DFT results

compound, symmetry, system, experiment, theory, result
monoclinic CaSbO2Cl, P21/m, ε_biax = -1% in the (001) plane, -, r²SCAN, length of lattice vector a 6.387 angstrom; cell length b 3.981 angstrom; c lattice constant 7.677 angstrom; ρ_calc 4.036 g cm⁻³; average nearest-neighbor distance 2.216 angstrom; minimum first-shell coordination distance d_min of O 1.963 angstrom
GeSb4STe6, P-3m1, -, -, r2SCAN+rVV10, length of lattice vector a 4.218 angstrom; c lattice constant 23.73 angstrom; ρ_calc 6.162 g cm⁻³; average nearest-neighbor distance 2.965 angstrom
orthorhombic ordered Cd0.25Zn0.75O, Amm2, -, -, r²SCAN, length of lattice vector a 3.306 angstrom; cell length b 7.843 angstrom; c lattice constant 8.267 angstrom; ρ_calc 5.771 g cm⁻³; average nearest-neighbor distance 1.980 angstrom
tetragonal InMgBr2Cl, P4/mmm, +1% axial strain in the [110] direction, -, HSE06, length of lattice vector a 5.385 angstrom; c lattice constant 4.878 angstrom; ρ_calc 3.925 g cm⁻³; average nearest-neighbor distance 2.779 angstrom; minimum first-shell coordination distance d_min of Cl 2.439 angstrom; maximum first-shell bond length around chlorine 2.439 angstrom
monoclinic AgRbCsSb, P21/m, -, -, r²SCAN, length of lattice vector a 6.711 angstrom; cell length b 6.650 angstrom; c lattice constant 7.518 angstrom; ρ_calc 4.631 g cm⁻³; average nearest-neighbor distance 3.251 angstrom; conventional unit-cell parameter β 106.7 degrees
orthorhombic B4PAsSb2, Pmm2, at a pressure of 2 GPa, -, HSE06, length of lattice vector a 3.469 angstrom; cell length b 3.471 angstrom; c lattice constant 9.873 angstrom; ρ_calc 5.484 g cm⁻³; average nearest-neighbor distance 2.105 angstrom; minimum first-shell coordination distance d_min of P 2.029 angstrom
orthorhombic AlB2N3, Cmc21, ε_biax = +1% in the (001) plane, -, r²SCAN, length of lattice vector a 2.751 angstrom; cell length b 14.76 angstrom; c lattice constant 4.338 angstrom; ρ_calc 3.419 g cm⁻³; average nearest-neighbor distance 1.617 angstrom; minimum first-shell coordination distance d_min of B 1.573 angstrom
rhombohedral BiCaO3, R3, -, -, r²SCAN, length of lattice vector a 5.881 angstrom; c lattice constant 14.83 angstrom; ρ_calc 6.662 g cm⁻³; average nearest-neighbor distance 2.179 angstrom; minimum first-shell coordination distance d_min of O 2.076 angstrom; maximum first-shell bond length around oxygen 2.355 angstrom
HfGeO4, Cmmm, -, -, r²SCAN, length of lattice vector a 6.486 angstrom; cell length b 6.624 angstrom; c lattice constant 3.044 angstrom; ρ_calc 8.001 g cm⁻³; average nearest-neighbor distance 1.932 angstrom
monoclinic SnInCu, P21/m, -, -, PBEsol, length of lattice vector a 4.924 angstrom; cell length b 4.112 angstrom; c lattice constant 6.315 angstrom; ρ_calc 7.763 g cm⁻³; average nearest-neighbor distance 2.635 angstrom; conventional unit-cell parameter β 96.26 degrees
MgSc3N, Pm-3m, -, -, r²SCAN, length of lattice vector a 4.519 angstrom; ρ_calc 3.115 g cm⁻³; average nearest-neighbor distance 2.447 angstrom
orthorhombic Al2GaB2N5, Imm2, -, -, HSE06, length of lattice vector a 2.865 angstrom; cell length b 14.24 angstrom; c lattice constant 4.199 angstrom; ρ_calc 4.176 g cm⁻³; average nearest-neighbor distance 1.687 angstrom
Zn6SeSTe4, I222, -2.4% biaxial strain in the (010) plane, -, HSE06, length of lattice vector a 4.154 angstrom; cell length b 7.251 angstrom; c lattice constant 18.43 angstrom; ρ_calc 6.064 g cm⁻³; average nearest-neighbor distance 2.545 angstrom; minimum first-shell coordination distance d_min of S 2.435 angstrom
cassiterite (SnO2), -, ε_biax = +2.4% in the (110) plane, "unstrained SnO2 (P42/mnm): a = 4.74, c = 3.187 Å (powder, room-temperature XRD), density 6.95 g/cm³ (298 K)", r²SCAN, length of lattice vector a 4.803 angstrom; c lattice constant 3.285 angstrom; ρ_calc 6.609 g cm⁻³; average nearest-neighbor distance 2.080 angstrom; minimum first-shell coordination distance d_min of O 2.054 angstrom; maximum first-shell bond length around oxygen 2.117 angstrom
monoclinic HfZn2O4, C2/m, -, -, r²SCAN, length of lattice vector a 11.03 angstrom; cell length b 3.248 angstrom; c lattice constant 5.209 angstrom; ρ_calc 6.961 g cm⁻³; average nearest-neighbor distance 1.942 angstrom; conventional unit-cell parameter β 107.4 degrees
InAlBP3, Cm, +1.2% uniaxial strain along [010], -, PBEsol, length of lattice vector a 12.38 angstrom; cell length b 3.699 angstrom; c lattice constant 5.385 angstrom; ρ_calc 3.666 g cm⁻³; average nearest-neighbor distance 2.147 angstrom; minimum first-shell coordination distance d_min of Al 2.346 angstrom
tetragonal CoHfGe2, P4/nmm, -, -, r²SCAN, length of lattice vector a 3.773 angstrom; c lattice constant 8.773 angstrom; ρ_calc 10.18 g cm⁻³; average nearest-neighbor distance 2.536 angstrom; minimum first-shell coordination distance d_min of Ge 2.342 angstrom; maximum first-shell bond length around germanium 2.878 angstrom
tetragonal CoRhSrAs2, I-4m2, -, -, r²SCAN, length of lattice vector a 3.928 angstrom; c lattice constant 12.31 angstrom; ρ_calc 6.983 g cm⁻³; average nearest-neighbor distance 2.563 angstrom; average distance from Sr to its 8 nearest neighbors 3.267 angstrom
monoclinic NbAlO4, C2/m, ε_biax = -1% in the (001) plane, "NbAlO4 (C2/m): a = 12.156, b = 3.735, c = 6.489 Å (X-ray powder diffraction, on the paper's own axes)", r²SCAN, length of lattice vector a 12.01 angstrom; cell length b 3.729 angstrom; c lattice constant 6.518 angstrom; ρ_calc 4.389 g cm⁻³; average nearest-neighbor distance 1.847 angstrom; minimum first-shell coordination distance d_min of O 1.793 angstrom
Sr4ZnIn, P4/mmm, -1.2% uniaxial strain along [001], -, r²SCAN, length of lattice vector a 4.023 angstrom; c lattice constant 14.39 angstrom; ρ_calc 3.782 g cm⁻³; average nearest-neighbor distance 3.430 angstrom; minimum first-shell coordination distance d_min of Zn 3.382 angstrom; maximum first-shell bond length around zinc 3.382 angstrom
triclinic Tl2SiSe3, P-1, -, "a = 6.875, b = 6.866, c = 8.731 Å (X-ray diffraction, on the paper's own axes), density 6.49 g/cm³ (triclinic, X-ray density)", HSE06, length of lattice vector a 7.115 angstrom; cell length b 7.097 angstrom; c lattice constant 8.842 angstrom; ρ_calc 5.934 g cm⁻³; average nearest-neighbor distance 2.548 angstrom; minimum first-shell coordination distance d_min of Si 2.233 angstrom
monoclinic InTlRb2O4, P2/m, ε_biax = +1% in the (010) plane, -, r²SCAN, length of lattice vector a 5.981 angstrom; cell length b 3.384 angstrom; c lattice constant 6.765 angstrom; ρ_calc 7.030 g cm⁻³; average nearest-neighbor distance 2.410 angstrom; minimum first-shell coordination distance d_min of In 2.245 angstrom
triclinic ordered Mo0.75W0.25O3, P1, -, -, r²SCAN, length of lattice vector a 5.144 angstrom; cell length b 5.276 angstrom; c lattice constant 7.792 angstrom; ρ_calc 5.211 g cm⁻³; average nearest-neighbor distance 1.759 angstrom
orthorhombic NiNbSi, Imma, -, -, r²SCAN, length of lattice vector a 4.773 angstrom; cell length b 4.892 angstrom; c lattice constant 6.676 angstrom; ρ_calc 7.656 g cm⁻³; average nearest-neighbor distance 2.512 angstrom
monoclinic Sc4CN, P2/m, -, -, r²SCAN, length of lattice vector a 5.598 angstrom; cell length b 3.251 angstrom; c lattice constant 5.649 angstrom; ρ_calc 3.367 g cm⁻³; average nearest-neighbor distance 2.238 angstrom; conventional unit-cell parameter β 99.01 degrees
monoclinic AlRu, P2/m, -, "AlRu (B2, Pm-3m): density 7.95 g/cm³", r²SCAN, length of lattice vector a 2.981 angstrom; cell length b 2.983 angstrom; c lattice constant 2.983 angstrom; ρ_calc 8.016 g cm⁻³; average nearest-neighbor distance 2.582 angstrom; average distance from Ru to its 8 nearest neighbors 2.583 angstrom
tetragonal Ga2ZnMgBa, I-4m2, +2% axial strain in the [110] direction, -, r²SCAN, length of lattice vector a 4.617 angstrom; c lattice constant 11.24 angstrom; ρ_calc 5.081 g cm⁻³; average nearest-neighbor distance 2.843 angstrom; minimum first-shell coordination distance d_min of Ga 2.612 angstrom; maximum first-shell bond length around gallium 2.755 angstrom
delafossite PdCoO2, R-3m, -1.2% biaxial strain in the (0001) plane, "unstrained PdCoO2 (delafossite 3R, R-3m): a = 2.831, c = 17.746 Å (hexagonal setting, powder X-ray diffraction)", r²SCAN, length of lattice vector a 2.792 angstrom; c lattice constant 17.86 angstrom; ρ_calc 8.158 g cm⁻³; average nearest-neighbor distance 1.913 angstrom; minimum first-shell coordination distance d_min of O 1.883 angstrom; maximum first-shell bond length around oxygen 2.002 angstrom
NaAu2PSe4, I222, at 1.5 GPa, -, HSE06, length of lattice vector a 6.402 angstrom; cell length b 8.946 angstrom; c lattice constant 7.058 angstrom; ρ_calc 6.275 g cm⁻³; average nearest-neighbor distance 2.365 angstrom; average nearest-neighbor distance at the 8-coordinate Na site 3.285 angstrom
fergusonite NbLaO4, -, +1.6% axial strain in the [001] direction, "NbLaO4 (C2/c): a = 7.358, b = 11.538, c = 5.213 Å (single crystal, single-crystal X-ray diffraction, on the paper's own axes); unstrained NbLaO4 (monoclinic, C2/c): density 5.906 g/cm³ (powder, X-ray density, XRD unit cell)", r²SCAN, length of lattice vector a 7.520 angstrom; cell length b 11.60 angstrom; c lattice constant 5.325 angstrom; ρ_calc 5.802 g cm⁻³; average nearest-neighbor distance 1.972 angstrom; minimum first-shell coordination distance d_min of Nb 1.856 angstrom
tetragonal TlCs4F5, I4, -, -, r²SCAN, length of lattice vector a 9.288 angstrom; c lattice constant 6.035 angstrom; ρ_calc 5.301 g cm⁻³; average nearest-neighbor distance 2.783 angstrom
FeN4, P-1, -2% biaxial strain in the (001) plane, -, r²SCAN, length of lattice vector a 2.900 angstrom; cell length b 3.672 angstrom; c lattice constant 3.799 angstrom; ρ_calc 5.139 g cm⁻³; average nearest-neighbor distance 1.437 angstrom; minimum first-shell coordination distance d_min of N 1.312 angstrom